Calculated properties

Within r²SCAN+SOC, V4C3 [No. 12] is found to have a density of states within about 0.2 eV of the Fermi level of 0.553 states/eV per atom.

Cd5SSeTe3 [No. 160] (+0.8% strain applied along the [0001] axis) was studied in hybrid DFT (HSE06) (remark: without LO-TO splitting), where its highest zone-center phonon frequency equals 269 cm⁻¹.

Within PET-OMat-S (machine-learned potential), RbAlSe2 [No. 166] is found to have an elastic constant C44 of 21.85 GPa, a Poisson's ratio (Hill average) of 0.267, a longitudinal speed of sound in a polycrystal of 4.038 km/s, a transverse speed of sound in a polycrystal of 2.278 km/s and an elastic Debye temperature of 255.1 K.

Within rev-vdW-DF2, Ca6HfSe2S6 [No. 225] is found to have a lowest optical phonon at the zone centre (negative if imaginary) of 83.40 cm⁻¹.

ScRhAu2 [No. 139] was studied in DFT-PBEsol, where its density of states within about 0.2 eV of the Fermi level equals 0.373 states/eV per atom, its mean Fermi velocity equals 3.639 10⁵ m/s, its shear modulus (Hill average) equals 71.47 GPa, its Young's modulus (Hill average) equals 188.5 GPa, its elastic constant C11 equals 240.6 GPa and its elastic constant C12 equals 156.9 GPa.

Ba2Cu2STeSe [No. 8] (+1% isotropic strain within the (001) plane) was studied in r²SCAN+D3(BJ)-ATM, where its energy relative to the unstrained cell equals 1.106 meV/atom and its mean in-plane stress, positive in tension equals 0.680 GPa.

Within hybrid DFT (HSE06), Ga5AgS8 [No. 216] (cell parameters taken from Sc5AgS8) is found to have a theoretical band gap of 0.55 eV.

zinc orthosilicate-V [No. 74] was studied in DFT-PBEsol, where its static dielectric constant equals 12.5. In experiments on Zn2SiO4 (willemite), the static permittivity is 6.6 (ceramic, millimeter-wave frequency).

Within DFT (r2SCAN), CoCu2Ag2 [No. 156] (under 16 GPa pressure) is found to have a lattice constant a of 3.928 Å, a lattice constant c of 5.149 Å, a density of 9.696 g/cm³, a mean distance to the nearest neighbour of 2.436 Å and a mean distance from the Ag site to its 11 nearest neighbours of 2.696 Å.

Within DFT-PBEsol, BaIn2TeSe3 [No. 5] is found to have a bulk modulus of 27 GPa.

Within WC, BaSr [No. 194] is found to have a volume of 55.2 Å³ per atom.

Within SevenNet-0 (machine-learned potential), Sc3N2 [No. 166] is found to have a lowest optical phonon at the zone centre (negative if imaginary) of 89.56 cm⁻¹.

CsNaCdSnS4 [I-4] was studied in hybrid DFT (HSE06) (remark: without LO-TO splitting), where its highest zone-center phonon frequency equals 353 cm⁻¹.

Within DFT-PBEsol, TiRu2RhAl2 [No. 10] is found to have a volume of 13.5 Å³ per atom.

Within evGW@r²SCAN, B1 magnesium selenide (shear strain of +5.4% between the [110] and [001] directions) is found to have a theoretical band gap of 3.12 eV. As measured, unstrained MgSe (zincblende, F-43m) has a band gap of 4.0 eV.

Ir5RhSi4 [No. 12] (+1.2% isotropic strain within the (001) plane) was studied in DFT-PBEsol, where its density of states within about 0.2 eV of the Fermi level equals 0.228 states/eV per atom, its energy relative to the unstrained cell equals 6.411 meV/atom and its mean in-plane stress, positive in tension equals 6.035 GPa.

Sn2In2Te5 [No. 8] was studied in hybrid DFT (HSE06), where its formation energy equals -0.27 eV per atom.

BaMg4Sn2Si [No. 123] (cell parameters taken from BaMg4Ge2Si) was studied in DFT (r2SCAN), where its lowest optical phonon at the zone centre (negative if imaginary) equals 60.04 cm⁻¹.

SnHfO3 [No. 160] (starting from the R3m structure) was studied in RPA@r²SCAN, where its formation energy equals -2.70 eV per atom.

Ta7Pt [No. 139] (-0.5% strain applied along the [100] axis) was studied in EAM (force field), where its energy relative to the unstrained cell equals 0.249 meV/atom and its uniaxial stress, positive in tension equals -0.891 GPa.

Within DFT (r2SCAN), CuIn2SbSe2 [No. 119] is found to have a theoretical band gap of 0.00 eV.

GaAlS2Se [No. 8] was studied in DFT (r2SCAN), where its hole mass (harmonic mean over directions) equals 1.047 m_e.

Within DFT-PBEsol, Rh10NiPt [No. 139] is found to have a density of states within about 0.4 eV of the Fermi level of 1.443 states/eV per atom, a spin polarisation near the Fermi level of -1.31 %, a shear modulus (Hill average) of 155.6 GPa, a Young's modulus (Hill average) of 395.5 GPa, a highest zone-centre vibration of the computed cell of 237.6 cm⁻¹ and a largest spin moment on one atom of 0.401 μB.

AlZn3 [No. 166] was studied in r²SCAN+D3(BJ), where its theoretical band gap equals 0.00 eV.

Within PET-OMat-S (machine-learned potential), MgSe2 [R-3m] (+3.6% biaxial strain in the (0001) plane) is found to have a volume of 26.9 Å³ per atom.

Mg2Au4Se3S5 [No. 1] was studied in PBEsol0, where its energy of mixing from MgAu2Se4 and MgAu2S4 in the I41/a structure equals 4.888 meV/atom.

Na2SrAsF [No. 123] was studied in PET-MAD-S 1.6 (machine-learned potential), where its formation energy equals -1.80 eV per atom.

Within DFT (r2SCAN), Sc2InGaN4 [No. 12] is found to have a theoretical smallest direct gap of 2.238 eV.

Within DFT-PBEsol, Ta4Cu3 [P6/mmm] is found to have a volume of 14.9 Å³ per atom.

Li2GeSe3 [No. 44] was studied in DFT-PBEsol (remark: without LO-TO splitting), where its highest zone-center phonon frequency equals 364 cm⁻¹.

Within DFT (LDA), Ta3Co [P4/mmm] is found to have a density of states within about 0.2 eV of the Fermi level of 0.939 states/eV per atom and a mean Fermi velocity of 3.794 10⁵ m/s.

rock-salt yttrium monosulphide [No. 225] was studied in DFT (r2SCAN), where its bulk modulus equals 101 GPa. Measurements on YS (Fm-3m) find a bulk modulus of 93 GPa (powder, high-pressure energy-dispersive XRD).